HfVO₄ in I4̄m2, ↑↓↑↓ spin stacking of (110) planes by PBEsol -> mass density 6.641 g/cc, nearest-neighbor distance averaged over all atoms 1.946 Å
CuAu-ordered In₀.₅Ga₀.₅Sb by PBE -> mass density 5.353 g/cc, nearest-neighbor distance averaged over all atoms 2.754 Å, unit-cell edge length a 4.540 Å, lattice parameter c 6.443 Å, mean distance between the antimony site and the 4 closest atoms 2.785 Å
magnesium silicon nitride (MgSiN₂) in R3m by PBE -> mass density 3.002 g/cc, nearest-neighbor distance averaged over all atoms 1.798 Å, unit-cell edge length a 3.103 Å, lattice parameter c 16.00 Å, Si-site bond distance averaged over the first neighbor shell 1.651 Å; vs observed: MgSiN2 (Pna21): density 3.12 g/cm³ (X-ray density, X-ray powder diffraction)
Zr4SiGe3 in Pmm2 by PBEsol -> mass density 6.151 g/cc, nearest-neighbor distance averaged over all atoms 2.742 Å, unit-cell edge length a 3.746 Å, b 6.809 Å, lattice parameter c 6.466 Å, mean distance between the zirconium site and the 10 closest atoms 3.074 Å
Pd₃Au₅ in I4/mmm by PBE -> mass density 16.04 g/cc, nearest-neighbor distance averaged over all atoms 2.865 Å, unit-cell edge length a 5.817 Å, lattice parameter c 7.979 Å, mean distance between the gold site and the 12 closest atoms 2.879 Å
Rb₄Au₆S₅ in P31m by PBEsol -> mass density 6.269 g/cc, nearest-neighbor distance averaged over all atoms 2.594 Å, unit-cell edge length a 9.995 Å, lattice parameter c 5.156 Å, Rb-site bond distance averaged over the first neighbor shell 3.729 Å
SnHgZnTe₃ in P3m1 by PBE -> mass density 5.728 g/cc, nearest-neighbor distance averaged over all atoms 2.820 Å, unit-cell edge length a 4.534 Å, lattice parameter c 12.50 Å, mean distance between the tin site and the 4 closest atoms 3.139 Å
η-Cu₂In in P6₃/mmc by PBEsol -> mass density 9.118 g/cc, nearest-neighbor distance averaged over all atoms 2.570 Å, unit-cell edge length a 4.387 Å, lattice parameter c 5.286 Å, Cu-site bond distance averaged over the first neighbor shell 2.784 Å; vs observed: a = 4.29 Å (NiAs type, room-temperature phase)
NaPSeTe in R3m by PBEsol -> mass density 4.571 g/cc, nearest-neighbor distance averaged over all atoms 2.740 Å, unit-cell edge length a 3.897 Å, lattice parameter c 21.59 Å, mean distance between the phosphorus site and the 6 closest atoms 2.689 Å
GaSc3O6 in Cm by PBE -> mass density 4.197 g/cc, nearest-neighbor distance averaged over all atoms 2.009 Å, unit-cell edge length a 11.57 Å, b 3.141 Å, lattice parameter c 6.802 Å, interaxial angle β in the conventional cell 105.9 °
LaPt₂Si in R3̄m by PBEsol -> mass density 11.69 g/cc, nearest-neighbor distance averaged over all atoms 2.654 Å, unit-cell edge length a 4.182 Å, lattice parameter c 15.68 Å, mean distance between the platinum site and the 6 closest atoms 2.623 Å
SrSc₂NbO₆ in R32 by PBEsol -> mass density 4.863 g/cc, nearest-neighbor distance averaged over all atoms 2.001 Å, unit-cell edge length a 5.630 Å, lattice parameter c 13.68 Å, mean distance between the niobium site and the 3 closest atoms 1.932 Å
TlMnO₃ in R3c by PBE -> mass density 8.835 g/cc, nearest-neighbor distance averaged over all atoms 2.042 Å, unit-cell edge length a 5.464 Å, lattice parameter c 13.40 Å, mean distance between the manganese site and the 6 closest atoms 1.989 Å
L12 Ni₃Fe in Pm3̄m, under biaxial strain of -4.5% in the (001) plane by PBE -> mass density 9.070 g/cc, nearest-neighbor distance averaged over all atoms 2.391 Å, minimum first-shell distance around Fe 2.391 Å, distance from iron to the furthest atom in its first coordination sphere 2.511 Å, (001) out-of-plane strain 4.829 %
WMoS2Se2 in P3m1 by PBE+D3(BJ) -> mass density 7.529 g/cc, nearest-neighbor distance averaged over all atoms 2.447 Å, unit-cell edge length a 3.212 Å, lattice parameter c 12.39 Å, mean distance between the molybdenum site and the 6 closest atoms 2.463 Å
TaMnRuAl in F-43m by LDA -> mass density 11.26 g/cc, nearest-neighbor distance averaged over all atoms 2.593 Å, unit-cell edge length a 5.989 Å, mean distance between the ruthenium site and the 8 closest atoms 2.593 Å
ordered Zr₀.₅Hf₀.₅O₂ in I4̄m2 by PBE -> mass density 6.428 g/cc, nearest-neighbor distance averaged over all atoms 2.075 Å, unit-cell edge length a 4.018 Å, lattice parameter c 10.68 Å, mean distance between the hafnium site and the 6 closest atoms 2.091 Å
KSbO2 in R-3m by PBE -> mass density 4.694 g/cc, nearest-neighbor distance averaged over all atoms 2.492 Å, unit-cell edge length a 3.545 Å, lattice parameter c 18.81 Å, mean distance between the antimony site and the 6 closest atoms 2.393 Å
ZrGa₈ in I4/mmm by PBE -> mass density 6.541 g/cc, nearest-neighbor distance averaged over all atoms 2.907 Å, unit-cell edge length a 9.132 Å, lattice parameter c 3.951 Å, mean distance between the zirconium site and the 12 closest atoms 2.972 Å
barium aluminum niobate (Ba₂AlNbO₆) in Fm3̄m by PBE -> mass density 6.246 g/cc, nearest-neighbor distance averaged over all atoms 2.170 Å, unit-cell edge length a 8.050 Å, mean distance between the aluminum site and the 6 closest atoms 1.998 Å
CaSbO3 in Pm-3m by PBE -> mass density 4.747 g/cc, nearest-neighbor distance averaged over all atoms 2.267 Å, unit-cell edge length a 4.187 Å, mean distance between the calcium site and the 12 closest atoms 2.961 Å
BaCoO₂ in P3₁21 by PBEsol -> mass density 5.946 g/cc, nearest-neighbor distance averaged over all atoms 2.065 Å, unit-cell edge length a 5.719 Å, lattice parameter c 6.751 Å, mean distance between the cobalt site and the 4 closest atoms 1.930 Å; vs observed: a = 5.85, c = 6.73 Å (hexagonal, BaZnO2 type)
ScInN2 in Pna21 by PBE -> mass density 5.125 g/cc, nearest-neighbor distance averaged over all atoms 2.125 Å, unit-cell edge length a 6.161 Å, b 7.097 Å, lattice parameter c 5.566 Å, mean distance between the indium site and the 4 closest atoms 2.187 Å
Sc4PtZn in C2/m by LDA -> mass density 6.349 g/cc, nearest-neighbor distance averaged over all atoms 2.772 Å, unit-cell edge length a 11.61 Å, b 3.231 Å, lattice parameter c 6.389 Å, interaxial angle β in the conventional cell 106.1 °
ordered Ca₀.₅Sr₀.₅TiO₃ in Amm2 by PBEsol -> mass density 4.541 g/cc, nearest-neighbor distance averaged over all atoms 2.013 Å, unit-cell edge length a 7.716 Å, b 5.479 Å, lattice parameter c 5.525 Å, mean distance between the titanium site and the 6 closest atoms 1.944 Å
Mg₂SnPBr₃ in P4/mmm by LDA -> mass density 4.290 g/cc, nearest-neighbor distance averaged over all atoms 2.754 Å, unit-cell edge length a 5.552 Å, lattice parameter c 5.501 Å, mean distance between the bromine site and the 4 closest atoms 2.767 Å
ordered Cd₀.₅Zn₀.₅Se in P3m1 by PBEsol -> mass density 5.511 g/cc, nearest-neighbor distance averaged over all atoms 2.509 Å, unit-cell edge length a 4.133 Å, lattice parameter c 13.68 Å, mean distance between the selenium site and the 4 closest atoms 2.545 Å
zinc-blende Sn₀.₅Ge₀.₅, at 4 gigapascals by PBEsol -> mass density 5.930 g/cc, nearest-neighbor distance averaged over all atoms 2.591 Å, minimum distance from Sn to any other atom 2.591 Å
In2As4N3Sb3 in P3m1 by r²SCAN+rVV10 -> mass density 6.241 g/cc, nearest-neighbor distance averaged over all atoms 2.264 Å, unit-cell edge length a 3.200 Å, lattice parameter c 28.09 Å, As-site bond distance averaged over the first neighbor shell 2.742 Å
indium monosulfide (InS) in Pnma by PBEsol -> mass density 5.342 g/cc, nearest-neighbor distance averaged over all atoms 2.573 Å, unit-cell edge length a 9.184 Å, b 3.786 Å, lattice parameter c 5.252 Å, minimum distance from In to any other atom 2.573 Å; vs observed: a = 10.642, b = 3.94, c = 4.442 Å (diffraction, on the paper's own axes); InS (Pnnm): density 5.18 g/cm³
wurtzite aluminum nitride by PBEsol -> mass density 3.248 g/cc, nearest-neighbor distance averaged over all atoms 1.893 Å, unit-cell edge length a 3.115 Å, lattice parameter c 4.989 Å, mean distance between the nitrogen site and the 4 closest atoms 1.896 Å; vs observed: density 3.26 g/cm³ (hexagonal, theoretical), a = 3.112, c = 4.981 Å (wurtzite)
Ti₂RhCu in P4/mmm by PBEsol -> mass density 7.653 g/cc, nearest-neighbor distance averaged over all atoms 2.637 Å, unit-cell edge length a 3.003 Å, lattice parameter c 6.310 Å, mean distance between the rhodium site and the 8 closest atoms 2.662 Å